Cs2HgI4 (P21): theory against experiment

### Volume
| source | value | notes |
|---|---|---|
| PBE | 54.68 Å³/atom | calculated |
| PBEsol | 47.54 Å³/atom | calculated |
| experiment | 50.80 Å³/atom | diffraction |